PBEsol run on Co2PdNi2 (R-3m) finished: formation enthalpy = 0.09 eV/atom
r2SCAN run on YSc2N3 (P-3m1, No. 164) finished: computed smallest valence-to-conduction band gap at the same k-point = 1.156 eV
PET-MAD-S 1.6 (machine-learned potential) run on SeS (P1, No. 1), P1 order with 33% unlike pairs (remark: doubtful: it includes the strain energy of another functional's geometry) finished: E_rel (reference: C2 ordering, 100% unlike pairs) = -23.13 meV/atom
LAK run on TiSn2Se6, 2D form, +3% uniaxial strain along a shortest lattice vector finished: ionization potential (IP) = 6.20 eV
PET-MAD-S 1.6 (machine-learned potential) run on Cd2SSe (P-4m2, No. 115) (remark: without LO-TO splitting) finished: highest phonon wavenumber at q = 0 (without LO–TO splitting) = 250 cm^-1
PBE+D3 run on GeSe, 2D form, +0.5% biaxial strain in its plane finished: strain energy = 0.364 meV/atom, mean normal membrane stress (tension positive) = 0.201 N/m
EAM (force field) run on Fe2CoNi (P4/mmm, No. 123) (remark: doubtful: it relaxed to a cell whose proportions differ from the given one's by over 8%) finished: bulk modulus B = 157 GPa
PBE run on InFeNP (Pmm2, No. 25) finished: DOS within ~0.2 eV of E_F = 0.491 states/eV per atom
rev-vdW-DF2 run on W2MoReS8 (P-6m2, No. 187) finished: formation enthalpy = -0.84 eV/atom
PW91 run on Hf2TiMoSi4 (Pmmm, No. 47), at 12 GPa finished: DOS within ~0.2 eV of E_F = 0.589 states/eV per atom
r2SCAN run on Cr7AgO12 (Im-3, No. 204) finished: magnetic moment = 0.95 μ_B/atom
PBEsol run on B2 NiAl (Pm-3m, No. 221) finished: DOS within ~0.2 eV of E_F = 0.411 states/eV per atom, Fermi velocity averaged over the Fermi surface = 7.399 10⁵ m/s, G_H = 79.04 GPa, Hill-averaged Young's modulus = 205.8 GPa, elastic modulus C11 = 223.8 GPa, elastic modulus C12 = 147.3 GPa; vs experiment: shear modulus 71.5 GPa (B2, 298 K), Young's modulus 188 GPa (B2, polycrystal, 298 K, stoichiometric), C11 199 GPa, C12 137 GPa
SevenNet-l3i5 (machine-learned potential) run on ZrSi2O6 (C2, No. 5) finished: mean atomic volume = 16.6 Å3/atom
MS2 run on ZrGeSi2O8 (C2/m), at 8 GPa finished: mean atomic volume = 9.2 Å3/atom
PBE run on Sr2TiNbO6 (P4/mmm, No. 123), +0.75% biaxial strain in the (001) plane finished: out-of-plane strain ε_⊥ for the (001) orientation = -0.411 %
PBEsol run on SrBaHf2O6 (P4/mmm, No. 123), on the lattice of SrPbHf2O6 finished: G_H = 110.8 GPa, Hill-averaged Young's modulus = 277.9 GPa, elastic modulus C11 = 389.2 GPa, elastic modulus C12 = 89.54 GPa, elastic modulus C13 = 87.11 GPa
PBEsol run on BaAl2TiO6 (P4/mmm) finished: mean atomic volume = 10.3 Å3/atom
PBEsol run on Mn2ZnAl (P4/mmm), +1.6% uniaxial strain along [001] finished: magnetic moment = 1.26 μ_B/atom
revPBE run on SnHfSSe3, 2D form (remark: doubtful) finished: work function φ = 5.92 eV
PBE run on Cd2SeTe (P3m1, No. 156) finished: unit cell dimension a = 4.518 angstrom, c lattice constant = 7.395 angstrom, volumetric mass density = 5.481 g cm⁻³, mean nearest-neighbor separation = 2.725 angstrom, d_min(Cd–first shell) = 2.679 angstrom, longest center-to-vertex distance in the Cd coordination polyhedron = 2.858 angstrom
GLLB-SC run on TaNbO5 (Cm, No. 8), -0.75% biaxial strain in the (001) plane finished: directionally averaged hole effective mass (harmonic mean) = 1.429 m₀
PBE+U run on Mn2V2CrO8 (Cmce) finished: formation enthalpy = -2.26 eV/atom
PBEsol run on Sc2InGaSe6 (R3, No. 146) finished: formation enthalpy = -1.02 eV/atom
rSCAN run on TaVH (Cm, No. 8), +1.5% biaxial strain in the (001) plane finished: DOS within ~0.2 eV of E_F = 0.566 states/eV per atom, Fermi velocity averaged over the Fermi surface = 4.832 10⁵ m/s
PET-OMat-S (machine-learned potential) run on HfCoNiSi2 (I-4m2), +2.4% biaxial strain in the (001) plane, other dimensions held finished: strain energy = 17.02 meV/atom, mean in-plane stress σ_∥ (positive = tensile) = 7.841 GPa
PBE run on MoSe2, 2D form, on the lattice of MoS2 finished: wavenumber of the lowest-lying optical phonon at the Brillouin zone centre (negative if imaginary) = 165.4 cm^-1
PBEsol run on SiGe3O8 (C2, No. 5), +2% uniaxial strain along [010] finished: mean atomic volume = 14.9 Å3/atom
r2SCAN run on tetragonal CsO2 (I4/mmm, No. 139), at 4 GPa finished: unit cell dimension a = 4.178 angstrom, c lattice constant = 6.997 angstrom, volumetric mass density = 4.484 g cm⁻³, mean nearest-neighbor separation = 1.834 angstrom, volume strain ε_V = -11.82 %; vs experiment: CsO2 (I4/mmm) at ambient pressure: a = 4.477, c = 7.35 Å (293 K, diffraction); CsO2 (tetragonal, I4/mmm) at ambient pressure: density 3.8 g/cm³ (X-ray density, powder X-ray diffraction)
PBEsol run on InSc2AlO6 (R3, No. 146), +1.5% biaxial strain in the (0001) plane finished: conduction-band effective mass = 0.44 m₀
PBE run on Fe6GaBi (P-6m2), spins alternating (0001) planes finished: magnetic moment = 0.03 μ_B/atom
PBEsol run on CdSnSe2 (P-6m2, No. 187) finished: DOS within ~0.2 eV of E_F = 0.109 states/eV per atom
PBE run on SiGe (P2/c, No. 13), +4.5% biaxial strain in the (001) plane finished: mean atomic volume = 18.5 Å3/atom